- skutterudite Os4CeP12: LAK bulk modulus B 178 GPa; vs measured: bulk modulus = 150 GPa (filled skutterudite, LaFe4P12 type, x-ray diffraction)
- A15 V3Si (No. 223): GGA-PBEsol bulk modulus B 212 GPa; vs measured: bulk modulus = 176.37 GPa (298 K, adiabatic)
- cubic BaSnO3 (Pm-3m): PET-MAD, Reuss's bound at 300 K, on a structure that the potential relaxed and DFT didn't bulk modulus B 147 GPa; vs measured: bulk modulus = 145.87 GPa (cubic, ceramic, 298 K, about 95% dense, derived from measured E and G)
- Yb2Ti2O7 (Fd-3m): B3LYP bulk modulus B 201 GPa; vs measured: bulk modulus = 219 GPa (high-pressure X-ray diffraction)
- Ca3Fe2Si3O12 (Ia-3d): revPBE+D3 bulk modulus B 140 GPa; vs measured: bulk modulus = 158.8 GPa (andradite, 298 K)
- CuSiO3·H2O (R-3): revPBE bulk modulus B 82 GPa
- MnB4 (P21/c): r2SCAN+D3 bulk modulus B 286 GPa; vs measured: bulk modulus = 254 GPa (monoclinic, Peierls-distorted, synchrotron powder X-ray diffraction in diamond anvil cell)
- C15 V2Ta (No. 227): PBEsol, Reuss's bound at 300 K, on the crystal relaxed again in that bulk modulus B 206 GPa; vs measured: bulk modulus = 194 GPa (C15, 298 K)